Calculated properties

[GFN1-xTB (tight binding)] Ge3Sn (space group P-4m2), +2.4% uniaxial strain along [110]: volume = 26 Å^3/atom
[GFN1-xTB (tight binding)] In3P2As (space group P3m1), under biaxial strain of +1.5% in the (0001) plane: volume = 27 Å^3/atom
[PET-OMAD-S (machine-learned potential)] PbTiO3 (space group Pm-3m), at 8 GPa: volume = 12 Å^3/atom; vs experiment: PbTiO3 (P4mm) at ambient pressure: volume 12.63 Å³/atom (diffraction)
[PBEsol] NbTaAsP (space group Imm2), under biaxial strain of -1.2% in the (010) plane: volume = 16 Å^3/atom
[PET-OMat-S (machine-learned potential)] InRe6GeC2 (space group P4/mmm): volume = 14 Å^3/atom
[PBE] Mg2AsCl (space group R3m), uniaxially strained by +0.75% along [0001]: volume = 28 Å^3/atom
[rVV10] Ir3Pt intermetallic (space group Pm-3m): volume = 15 Å^3/atom
[LDA] Sn5C3Ge2 (space group Imm2): volume = 19 Å^3/atom
[SevenNet-l3i5 (machine-learned potential)] Mg2SO4 (space group P2/c): volume = 16 Å^3/atom
[PBEsol] AuCoSn2 intermetallic (space group P3m1), under biaxial strain of +1% in the (0001) plane: volume = 19 Å^3/atom
[PBE] DyCo2In7 (space group I4/mmm): volume = 22 Å^3/atom
[PBEsol] silver gallium aluminum sulfide Ag2GaAlS4 (space group I-4), under biaxial strain of +2.4% in the (001) plane: volume = 21 Å^3/atom